DFT results

Task: estimate the r²SCAN+D3(BJ) result for trigonal ZrPtS2Se2 (P3m1).
Answer: mean atomic volume 22.0 Å³/atom

Task: estimate the r²SCAN+rVV10 result for AlB2-type WB2.
Answer: mean atomic volume 8.7 Å³/atom
As measured, WB2 (P6/mmm) has a volume of 8.03 Å³/atom (diffraction).

Task: estimate the PET-MAD-S 1.6 (machine-learned potential) result for orthorhombic Ru3AuAl4 (Pmmm).
Answer: mean atomic volume 13.8 Å³/atom

Task: estimate the HSE06 result for orthorhombic RuZn2Pd (Cmmm).
Answer: mean atomic volume 13.8 Å³/atom